First-principles data

Zr6ON5 (C2/m) by r²SCAN -> modulus of rigidity (G) 138 GPa, modulus of elasticity 349 GPa
NiNa3O3 (P-1) by r²SCAN+U -> magnetization M 0.00 μ_B/atom
GaMg7 (Fm-3m) by r²SCAN -> ρ(300 K) for 8 nm × 8 nm wire (r2SCAN, SOC-corrected where applicable) 19.0 uOhm cm, Drude momentum relaxation time of electrons at 300 K in r2SCAN, with any spin-orbit coupling correction included 11.6 fs, phonon contribution to the resistivity at 77 K from Ziman's formula with the r2SCAN functional and any spin-orbit coupling (SOC) correction 1.25 uOhm cm, unscreened plasma frequency (r2SCAN, spin-orbit corrected where applicable) 7.59 eV, d ln ρe-ph/dT at T = 300 K (r2SCAN, SOC-corrected where applicable) 0.360 % per K, electrical resistivity anisotropy ratio (max/min) 1.00
Ni3Zr3Sb4 (I-43d) by perturbation theory (r²SCAN) -> AMSET input high-frequency relative permittivity 30.3
ZrPd2 (Immm) by r²SCAN+rVV10 -> magnetization M 0.00 μ_B/atom
Sn2Sc2Sr2O (I4/mmm), temperature: 300, mass of: Sc, mass: 300.0 by Boltzmann equation in r²SCAN, with Sc's mass set to 300 (remark: without scattering by electrons; metallic, and in good metals electrons carry most of the heat; the lattice part leaves out scattering by electrons, so may be too high) -> κl,b (300 K, BTE, r2SCAN, mass substitution on one element) 4.13 W/(m·K), lattice thermal conductivity along the c axis at 300 K (BTE, r2SCAN, one element's mass modified) 1.16 W/(m·K)
TaSr3As3O (Pnma) by r²SCAN+rVV10 -> max. principal κL (300 K, BTE, r2SCAN) 4.30 W/(m·K)
InBiBa2Se5 (Cmc2_1) by HSE06 -> magnetization M 0.00 μ_B/atom
Ga2Cu2ZrHf (P-6m2) by linear response in PBEsol -> electron-phonon mass enhancement parameter λ 0.21
B2 ruthenium aluminide (Pm-3m) by revTPSS -> volume 13.2 Å^3/atom; vs experiment: volume 13.39 Å³/atom (diffraction)
antiperovskite InLa3O (Pm-3m) by PBEsol -> ωln 12.9 meV, λ⟨ω²⟩ 94 meV²
CaSi7N10 (Pc) by BSE on r²SCAN -> linear dichroism in N K-edge XAS 2.54 Mb, Bethe-Salpeter exciton binding energy Eb of the first N 1s absorption peak 0.5 eV